Calculated properties

When the (11-20) surface of LaTlSeTe [R3m] (4.5 Å film) is calculated with LDA, the calculated band gap is 2.03 eV.
We ran PBEsol on rhombohedral CeLuGa₂O₆ [R32] and found that its calculated band gap is 0.00 eV.
When orthorhombic La₂NiSn₄ (010) [Amm2] (d_slab = 9.0 Å) is calculated with HSE06, the calculated band gap is 0.00 eV.
We ran HSE03 on monoclinic FrCdI₃ (001) [C2/m] (d_slab = 6.1 Å) and found that its calculated band gap is 4.20 eV.
We ran HSE06 on the (001) surface of Mg2YGa4 [C2/c] (14.4 Å film) and found that its calculated band gap is 0.00 eV.
We ran HSE06 on a (100) film of Zn2InAl2 (about 10 Å thick (on the ordered crystal's own axes), with Mg for the outermost In) and found that its calculated band gap is 0.00 eV.
We ran HSEsol on tetragonal YAuCuSi₂ (100) [I-4m2] (d_slab = 6.1 Å) and found that its calculated band gap is 0.00 eV.
When NiBr2 (R-3m) is measured, the band gap is 3.5 eV (single crystal, 100 K, photoconductivity). When monoclinic NiBr₂ [P2₁/c] is calculated with rVV10, the calculated band gap is 0.00 eV.
When W8Cr [I4/mmm] is calculated with HISS, the calculated band gap is 0.00 eV.
When monoclinic Y₅Fe₂ (001) [C2/c] (d_slab = 10.3 Å) is calculated with r2SCAN, the calculated band gap is 0.00 eV.
We ran HSE06 on monoclinic Rb₄In₄PoTe₃ [Cm] and found that its calculated band gap is 0.00 eV.
We ran PBEsol on the (110) surface of PtNi2CuAl2 [P4mm] (4.1 Å film) and found that its calculated band gap is 0.00 eV.
We ran HISS on monoclinic AgCuGeSe₃ (010) [Cc] (d_slab = 6.0 Å) and found that its calculated band gap is 0.45 eV.
We ran HSE06 on rhombohedral BaSrSbI (11-20) [R3m] (d_slab = 7.3 Å) and found that its calculated band gap is 1.16 eV.
When trigonal Fe₅Si (11-20) [P-3m1] (d_slab = 5.9 Å) is calculated with HSE06, the calculated band gap is 0.00 eV.
When hexagonal Sc₃Ga [P6₃/mmc] is calculated with HSE06, the calculated band gap is 0.00 eV.